Simulation summary

La2FeNiO6 (R-3, no. 148); DFT (PBEsol); N(E) within ~0.2 eV of E_F 0.471 states/eV per atom; spin polarisation in the vicinity of the Fermi level -96.07 %; Voigt–Reuss–Hill shear modulus 39.99 GPa; aggregate Young's modulus Y (VRH) 112.0 GPa; C11 246.3 GPa; C12 180.2 GPa
TiNbCuAl3 (R3m); DFT (PBEsol) (remark: without LO-TO splitting); highest optical phonon frequency at Γ 544 cm-1
AgCuAl2Se4 (I-42m); BEEF-vdW; C13 44.87 GPa; C33 73.50 GPa; C44 25.90 GPa; Poisson's ratio (Voigt–Reuss–Hill average) 0.333; polycrystalline longitudinal elastic wave velocity v_l 4.221 km s⁻¹; S-wave velocity of the polycrystalline material 2.114 km s⁻¹
TiZnB (P-3m1); r2SCAN meta-GGA; cell volume per atom 12.4 A^3/atom
rock-salt SrO (Fm-3m, no. 225); HSE06 hybrid DFT; theoretical band gap E_g 4.76 eV [observed: band gap = 5.8 eV]
La2Ni2Ga (Immm, no. 71); r2SCAN meta-GGA (remark: without LO-TO splitting); highest optical phonon frequency at Γ 181 cm-1
LaAlSeS (Pm, no. 6), -0.8% biaxial strain in the (001) plane; PET-OMAD-S (machine-learned potential); lowest zone-centre optic mode frequency (negative when imaginary) 106.8 cm-1
Ba2SrPbSe4 (P2/m), +1.5% biaxial strain in the (001) plane; r2SCAN meta-GGA; cell volume per atom 33.9 A^3/atom
SrCaLaTaO6 (Cm, no. 8); DFT (PBEsol); direction-averaged hole mass m_h (harmonic mean) 3.820 m_0
MnIn2 (P4/mmm, no. 123); PET-OMat-S (machine-learned potential) (remark: without LO-TO splitting); highest optical phonon frequency at Γ 242 cm-1
B19 WIr, +0.8% biaxial strain in the (001) plane; DFT (PBEsol) (remark: without LO-TO splitting); highest optical phonon frequency at Γ 188 cm-1
Al5N2P3 (R3m), on the lattice of Ga5N2P3; r2SCAN meta-GGA; theoretical band gap E_g 0.42 eV
Ga3BP4 (P-4m2); optB88-vdW; lowest zone-centre optic mode frequency (negative when imaginary) 110.2 cm-1
PtAl3 (Pmmn, no. 59); r2SCAN meta-GGA; N(E) within ~0.2 eV of E_F 0.387 states/eV per atom
BaPd2P2 (P4/mmm, no. 123); DFT (PBEsol); N(E) within ~0.2 eV of E_F 0.375 states/eV per atom; direction-averaged Drude plasma frequency 4.223 eV; in-plane Drude plasma frequency 4.713 eV; free-carrier plasma energy in the c direction 3.011 eV; direction-averaged ρλ 21.76 10⁻¹⁶ Ω m²; basal-plane resistivity scaling figure of merit (ρ_0λ) 17.87 10⁻¹⁶ Ω m²
ordered Mg0.6Cd0.4O (I4/mmm, no. 139); HSE12; theoretical E_g^dir 3.393 eV
Zr2SnS2Se4 (P3m1, no. 156); rev-vdW-DF2; theoretical band gap E_g 0.25 eV
Ba2AlIn3O8 (P3); DFT (PBEsol) (remark: doubtful: the cell and its end members may not have kept one structure); ΔH_mix relative to BaAl2O4 (P6322) and BaIn2O4 (P6322) 12.40 meV atom⁻¹
Fr2KScBr2Cl4 (I4/mmm, no. 139); DFT (PBEsol); theoretical E_g^dir 3.748 eV
Ir4Sb4Se3S (R3); SCAN+rVV10; cell volume per atom 19.2 A^3/atom
Pt3Cu (Cmmm, no. 65); DFT (PBEsol); room-temperature resistivity 5.5 micro-ohm cm
FrRb3I4 (Cmmm, no. 65); r²SCAN+D3(BJ)-ATM; lowest zone-centre optic mode frequency (negative when imaginary) 20.43 cm-1; ⟨ε_∞⟩ 2.696; n_∞ (orientational average) 1.642
Sc3Au2Zn (P4/mmm, no. 123); HSE06 hybrid DFT; lowest zone-centre optic mode frequency (negative when imaginary) 56.54 cm-1
RbScO2 (P6_3/mmc, no. 194), at 6 GPa; HSE06 hybrid DFT; cell volume per atom 13.9 A^3/atom [observed: RbScO2 (P63/mmc) at ambient pressure: volume = 14.63 Å³/atom (diffraction)]
CaAuMnSi2 (I-4m2, no. 119); vdW-DF-cx; N(E) within ~0.2 eV of E_F 0.571 states/eV per atom; spin polarisation in the vicinity of the Fermi level -15.58 %; largest atomic spin magnetic moment 3.257 μB
Li2AgAsS4 (I-42m, no. 121); DFT (PBEsol); static dielectric constant 8.6
In5SnBi2SbTe (P1, no. 1); r2SCAN meta-GGA; ΔE_f -0.17 eV/atom
CoAu5 (Cmmm, no. 65); PBEsol+SOC (remark: not the ground state); net spin moment 0.30 μ_B/atom
GeSn6C (P3m1, no. 156); revTPSS (remark: doubtful: it includes the strain energy of another functional's geometry); ΔE_f 0.43 eV/atom
defect chalcopyrite CdIn2Te4, at 3 GPa; DFT (PBEsol); lowest zone-centre optic mode frequency (negative when imaginary) 42.35 cm-1; mean κ_lat (T = 300 K) 2.139 W/mK; lattice contribution to the thermal conductivity normal to the c axis at 300 K 2.239 W/mK; κ_L along the c axis at 300 K 1.938 W/mK; lattice thermal conductivity (κ_xx + κ_yy + κ_zz)/3 at 300 K with one isotope per element 2.162 W/mK [observed: CdIn2Te4 (I-4) at ambient pressure: thermal conductivity = 1.2 W/(m K) (300 K)]
ZnZr2N (R3m), on the lattice of MgZr2N; rSCAN; N(E) within ~0.2 eV of E_F 0.596 states/eV per atom; average band velocity magnitude at E_F 3.542 10⁵ m/s
Hf2IrNi3 (R-3m, no. 166); HSE06 hybrid DFT; theoretical band gap E_g 0.00 eV